DFT results

Crystal & Space group & System & Method & Calculated band-gap energy [eV] & lab value \\
\hline
MgScNiCu & F-43m & (110) surface, 8.8 Å film & LDA & 0.0 & - \\
AuCrTe2 & R-3m & (11-20) surface, 7.9 Å film & AM05 & 0.0 & - \\
ScPdAuAg & I$\bar{4}$m2, tetragonal & (100) slab, 8.0 Å thick layer & r²SCAN+D3(BJ) & 0.0 & - \\
WCo$_3$ & I4/mmm, tetragonal & (100) slab, 3.6 Å thick layer & HSE06 & 0.0 & - \\
SrMgSn & Pnma & (001) surface, 8.7 Å film & r2SCAN & 0.4 & - \\
B19′ NiTi & - & - & HSE06 & 0.0 & band gap = 0 eV (martensite, metallic, no gap) \\
ZrTi3C2S2 & P3m1 & - & HSE06 & 0.0 & - \\
MgO & P63mc & (11-20) surface, 4.9 Å film & HISS & 5.0 & bulk MgO (Fm-3m): band gap = 7.7 eV (approximate) \\
Ag$_2$TlAsS$_4$ & I222, orthorhombic & (001) slab, 12.1 Å thick layer & HISS & 2.4 & - \\
Sb$_2$S$_2$Te & R$\bar{3}$m, rhombohedral & - & HSE06+D3 & 1.3 & - \\
stibnite Sb2S3 & Pnma & - & HSE06+D3(BJ) & 1.8 & band gap = 1.72 eV (orthorhombic, 298 K, direct) \\
SrMg$_2$Au & Cmcm, orthorhombic & (110) slab, 16.4 Å thick layer & BEEF-vdW & 0.0 & - \\
Ir5InGa4 & P4/mmm & - & HSE06 & 0.0 & - \\
Pt$_4$NiCu$_4$ & I4/mmm, tetragonal & (001) slab, 7.3 Å thick layer & HSE06 & 0.0 & - \\
RbHgTlCl$_6$ & P312, trigonal & - & r2SCAN & 2.5 & - \\
Y$_2$Au$_3$Si & Pmm2, orthorhombic & - & r2SCAN & 0.0 & - \\
AlGa3Te10 & Cm & - & rev-vdW-DF2 & 0.8 & - \\
BaPt$_2$Al$_2$ & P4/nmm, tetragonal & (100) slab, 4.4 Å thick layer & HSE03+SOC & 0.0 & - \\
BaAg$_2$SnS$_2$Se$_2$ & C2, monoclinic & - & HSE06 & 1.2 & - \\
CaFeGe2O6 & C2/c & (001) surface, 10.4 Å film & HSE06 & 2.3 & - \\
Y$_3$Rh$_2$NiIn$_3$ & P$\bar{6}$2m, hexagonal & (10$\bar{1}$0) slab, 19.3 Å thick layer & LDA & 0.0 & - \\
Ba$_3$Ag$_2$Sn$_2$ & - & (001)-oriented slab, about 8 Å thick, orientation given in the ordered crystal's axes, with lead in place of the outermost tin & r2SCAN & 0.0 & - \\
CaRuCoAs$_2$ & I$\bar{4}$m2, tetragonal & (100) slab, 5.9 Å thick layer & HSE06 & 0.0 & - \\
ordered PbS$_{0.5}$Se$_{0.5}$ & I4$_1$/amd, tetragonal & (110) slab, 8.5 Å thick layer & HSEsol & 1.8 & bulk PbS0.5Se0.5 (alloy, Fm-3m): band gap = 0.33 eV (300 K) \\